DFT results

## BaPd2Bi2 [P4/mmm]
r²SCAN results
lowest zone-center optical phonon frequency (negative if imaginary): 14.82 cm^-1

## BiIn3Au2 [R3m]
PBE results
density of states within about 0.2 eV of the Fermi energy: 0.389 states/eV per atom

## Mo4SeTe7 [P3m1], (0001) biaxial strain, ε = +1.5%
rev-vdW-DF2 results
remark: doubtful: the gap is so narrow that the bands may be inverted
electron effective mass: 0.76 m_e

## nickel(IV) oxide (NiO2), nanosheet
HSE06 results
remark: doubtful: the step to a band edge, which was taken from another method's bands, may not hold here
calculated direct gap E_g,dir: 3.256 eV

## GeSi2 [P3m1], under uniaxial strain of -3% in the [0001] direction
PW91 results
lowest zone-center optical phonon frequency (negative if imaginary): 66.87 cm^-1

## SnGe5 [C2/m], (001) plane strained biaxially by +1%, remaining dimensions unchanged
LDA results
calculated band gap: 0.00 eV

## Ba2TiSnO6 [Pmm2], +1% uniaxial strain along [001]
PBE results
unit cell dimension a: 4.093 angstrom
unit-cell edge length b: 8.134 angstrom
c-axis lattice parameter: 4.221 angstrom
density: 6.348 g/cc
average nearest-neighbour interatomic distance: 2.153 angstrom
smallest first-neighbour distance of oxygen: 1.819 angstrom

## InCo3N [Pm-3m], under uniaxial strain of -2% in the [111] direction
PBE results
unit cell dimension a: 3.844 angstrom
density: 8.941 g/cc
average nearest-neighbour interatomic distance: 2.076 angstrom
smallest first-neighbour distance of nitrogen: 1.922 angstrom
maximum first-shell N–neighbour separation r_max: 1.922 angstrom
mean ε_trans: 0.636 %
experiment: unstrained InCo3N (Pm-3m): a = 3.854 Å (powder diffraction)

## SnGe2SiO8 [C2/m], (001) biaxial strain, ε = -1%
MS2 results
harmonic average of the effective mass of holes over crystal directions: 1.413 m_e

## SnRuSr2O6 [P4/mmm]
MACE-MPA-0 (machine-learned potential) results
shear modulus (VRH average): 69.66 GPa
Young's modulus (Voigt–Reuss–Hill average): 181.1 GPa
elastic modulus C11: 237.6 GPa
elastic modulus C12: 113.3 GPa
elastic modulus C13: 99.60 GPa
elastic modulus C33: 256.5 GPa

## pyrite-type magnesium ditelluride [Pa-3], (111) biaxial strain, ε = -0.75%
PBE results
E_strain: 0.812 meV/atom
mean in-plane stress σ_∥ (positive = tensile): -0.583 GPa

## NbGaC2 [P63mc], (11-20) biaxial strain, ε = +3%
WC results
E_strain: 18.00 meV/atom
mean in-plane stress σ_∥ (positive = tensile): 7.229 GPa